Computed values

According to r2SCAN, cubic cesium tin trichloride has a D<sub>calc</sub> of 3.435 g/cm^3, a mean nearest-neighbor separation of 3.017 Å, a unit-cell parameter a of 5.573 Å and an avg. NN distance at the Cl site (2 neighbors) of 2.786 Å. When it is measured, a = 5.589 Å (powder XRD). When CsSnCl3 (monoclinic, P21/c) is measured, the density is 3.45 g/cm³ (single crystal, directly measured density).